With DFT (PBEsol), we obtain for Lu incorporated on the Ac sublattice (Lu(Ac)) in AcH6Ir (R-3m, no. 166) (1 in every 4 substituted) a computed widest gap near the Fermi level of 2.701 eV and a computed gap between filled and empty levels of 2.701 eV. With DFT (PBEsol), we obtain for a neutral Se-on-Cu antisite defect (Se(Cu)) in CsCuSe2Zn (Cmme, no. 67) (simulation box of 30 atoms) a computed widest gap near the Fermi level of 1.624 eV and a computed gap between filled and empty levels of 0.000 eV. With DD-r2SCANH, we obtain for MnS (Cmc21, no. 36) a computed widest gap near the Fermi level of 3.093 eV, a computed gap between filled and empty levels of 3.093 eV and a largest spin moment on one atom of 4.206 μB. In the lab, MnS (α, Fm-3m) shows an ordered moment of 5 μB (for Mn, low temperature, neutron diffraction). Calculations on Pb incorporated on the In sublattice (Pb(In)) in InK2NaSb2 (Cmce, no. 64) (1 in every 4 substituted) with hybrid DFT (HSE06) (remark: doubtful: a hybrid seldom loses a moment, so this one has probably kept a false state from its start) yield a computed widest gap near the Fermi level of 0.517 eV, a computed gap between filled and empty levels of 0.000 eV, a net spin moment of the cell of 0.000 μB and a largest spin moment on one atom of 0.000 μB. Calculations on Se2Zr (C2/m, no. 12) with HSE06+D3(BJ) yield a computed widest gap near the Fermi level of 0.563 eV and a computed gap between filled and empty levels of 0.563 eV. When Se2Zr (phase not stated) is measured, the band gap is 1.2 eV (single crystal, 298 K, indirect, E perpendicular to c, optical transmission). With hybrid DFT (HSE06), we obtain for Te incorporated on the S sublattice (Te(S)) (site 1 of 4) in RbS2Sb (P-1, no. 2) (1 in every 16 substituted) a computed widest gap near the Fermi level of 2.465 eV and a computed gap between filled and empty levels of 2.465 eV. Calculations on Sb incorporated on the P sublattice (Sb(P)) (site 2 of 2) in CaP (P-62m, no. 189) (1 in every 36 substituted) with hybrid DFT (HSE06) yield a computed widest gap near the Fermi level of 0.979 eV and a computed gap between filled and empty levels of 0.979 eV. Calculations on As2Ga6PSb3 (Cm, no. 8) with hybrid DFT (HSE06) yield a computed widest gap near the Fermi level of 0.667 eV and a computed gap between filled and empty levels of 0.667 eV. With hybrid DFT (HSE06), we obtain for Zn incorporated on the In sublattice (Zn(In)) in ordered In0.25Ga0.5Al0.25Sb (P-4m2, no. 115) (1 in every 4 substituted) a computed widest gap near the Fermi level of 0.788 eV and a computed gap between filled and empty levels of 0.000 eV. Calculations on CdO3Sn (P21/m, no. 11) with OFR2 yield a computed widest gap near the Fermi level of 0.896 eV and a computed gap between filled and empty levels of 0.896 eV. Experimentally, CdO3Sn (perovskite) has a band gap of 3.0 eV. With r2SCAN+D3(BJ), we obtain for Ru substituting for Li in ferroelectric LiTaO3 (R3c) (1 in 8) a computed widest gap near the Fermi level of 2.079 eV and a computed gap between filled and empty levels of 0.000 eV. Experiment gives undoped LiTaO3 (R3c) a band gap of 4.71 eV (UV absorption edge). With hybrid DFT (HSE06), we obtain for ordered In0.75Al0.25As (P-4m2, no. 115) a computed widest gap near the Fermi level of 0.891 eV and a computed gap between filled and empty levels of 0.891 eV. Calculations on KNaSn2Cl6 (R3) with hybrid DFT (HSE06) yield a computed widest gap near the Fermi level of 4.246 eV and a computed gap between filled and empty levels of 4.246 eV. Calculations on Sb substituting for In in InNbO4 (P2/c) (1 in 4) with hybrid DFT (HSE06) yield a computed widest gap near the Fermi level of 2.618 eV and a computed gap between filled and empty levels of 2.618 eV. With DFT (r2SCAN), we obtain for a neutral Si vacancy (V(Si)) in ordered Ge0.75Si0.25 (I-42d, no. 122) (simulation box of 64 atoms) a computed widest gap near the Fermi level of 0.343 eV and a computed gap between filled and empty levels of 0.000 eV. Calculations on Er incorporated on the Sr sublattice (Er(Sr)) in cubic perovskite O3SiSr (doped with 25% erbium) with MGGAC (remark: doubtful) yield a computed widest gap near the Fermi level of 2.097 eV. With HSE06+D3(BJ), we obtain for AsSeS (P1) a computed widest gap near the Fermi level of 1.987 eV and a computed gap between filled and empty levels of 1.987 eV. Calculations on Ca2IN (P63/mmc, no. 194) with r2SCAN+D3(BJ)-ATM yield a computed widest gap near the Fermi level of 2.742 eV and a computed gap between filled and empty levels of 2.742 eV. Calculations on a 2D form of Mo2S5SeTi with DFT (r2SCAN) yield a computed widest gap near the Fermi level of 1.015 eV and a computed gap between filled and empty levels of 0.230 eV. With DFT (r2SCAN), we obtain for Pd incorporated on the In sublattice (Pd(In)) in orthorhombic InS (Pnnm, no. 58) (1 in every 16 substituted) (remark: doubtful: it relaxed to a cell whose proportions differ from the given one's by over 8%) a computed widest gap near the Fermi level of 0.431 eV and a computed gap between filled and empty levels of 0.431 eV. In experiments on undoped InS (orthorhombic, Pnnm), the band gap is 1.9 eV. With AM05, we obtain for Al3GaIn2Sb6 (P2, no. 3) a computed widest gap near the Fermi level of 0.585 eV and a computed gap between filled and empty levels of 0.585 eV. With HISS, we obtain for HgS6Zn5 (P3m1, no. 156) a computed widest gap near the Fermi level of 2.498 eV and a computed gap between filled and empty levels of 2.498 eV. With rSCAN, we obtain for ordered Ge0.5625Si0.4375 (Cm, no. 8) a computed widest gap near the Fermi level of 0.709 eV and a computed gap between filled and empty levels of 0.709 eV. Calculations on Re incorporated on the Zr sublattice (Re(Zr)) (4-fold site) in GeO8Zr3 (I-42m, no. 121) (1 in every 12 substituted) with r2SCAN50 (remark: doubtful) yield a computed widest gap near the Fermi level of 5.432 eV.